Simulation summary

formula; symmetry; method; result; measured
Ti₈AgZn₃; P4/mmm, tetragonal; r²SCAN; "imaginary part of the dielectric constant due to interband transitions at 0.5 eV 31; imaginary part of the dielectric constant due to interband transitions at 0.75 eV 21; imaginary part of the dielectric constant due to interband transitions at 1 eV 32; imaginary part of the dielectric constant due to interband transitions at 1.25 eV 31; imaginary part of the dielectric constant due to interband transitions at 1.5 eV 33; imaginary part of the dielectric constant due to interband transitions at 2 eV 31"; -
NaLiPdSe₂; Cmc2₁, orthorhombic; r²SCAN; "mean Bader basin volume V_Bader of Na 9.2 Å³; mean Bader basin volume V_Bader of Li 4.1 Å³; mean Bader basin volume V_Bader of Pd 22.7 Å³; mean Bader basin volume V_Bader of Se 32.9 Å³"; -
La₆MnTe₂; P6̄2m, hexagonal; r2SCAN+rVV10; "mean Bader basin volume V_Bader of La 29.7 Å³; mean Bader basin volume V_Bader of Mn 30.4 Å³; mean Bader basin volume V_Bader of Te 39.0 Å³"; -
SrZr(PO₄)₂; P3̄m1, trigonal; r²SCAN; "bandgap pressure coefficient α_P 7.1 meV/GPa; calculated band gap volume deformation potential -0.52 eV; calculated change in the smallest direct energy gap per unit volumetric strain -0.39 eV; bulk modulus B 72.3 GPa"; -
YSc₁₂Al₃; P4/mmm, tetragonal; r²SCAN; "d ln M/d ln V 1.23; bulk modulus B 59.9 GPa"; -
CsLaCuCl₅; C2/c, monoclinic; r2SCAN+rVV10 shifted to the HSE06 gap; "long-wavelength limit of the optical refractive index n_∞ 1.73; electronic dielectric constant 2.99; n at 589 nm 1.77; long-wavelength refractive-index anisotropy 0.059; birefringence (λ = 589 nm) 0.071; constringence 24"; -
Y₃MgRhIr₂In₂; Amm2, orthorhombic; r²SCAN; "C_abs/V of a small sphere in water (400–700 nm) 16 μm²/μm³; C_abs/V of a small sphere in water (700–1350 nm) 5.4 μm²/μm³"; -
EuMgAg₅; I4̄m2, tetragonal; r²SCAN; "mean Bader basin volume V_Bader of Eu 20.1 Å³; mean Bader basin volume V_Bader of Mg 6.7 Å³; mean Bader basin volume V_Bader of Ag 23.0 Å³"; -
Ba₂Mg₄In₃Ga; P4̄m2, tetragonal; r²SCAN; "width of the photon-energy range with hyperbolic dispersion 0.00 eV; average interband ε₂ between 800 and 2500 nm 26"; -
delafossite silver nickel oxide; R3̄m, rhombohedral; HSE; "maximum absolute local magnetic moment on Ni (atomic-sphere integration) 1.25 μ_B; maximum absolute local magnetic moment on O (atomic-sphere integration) 0.12 μ_B"; AgNiO2 (2H delafossite, charge-ordered tripled cell, P6322): ordered moment = 1.552 μB (for Ni, 4 K, neutron powder diffraction)
KLi3U2Se6; C2/m; r2SCAN+rVV10; μ_0M_s 0.15 T; -
SrY₃Ag₄; P4/mmm, tetragonal; r²SCAN; "wavelength of the dip in R(λ) 560 nm; reflectance R(λ_dip) 36 %"; -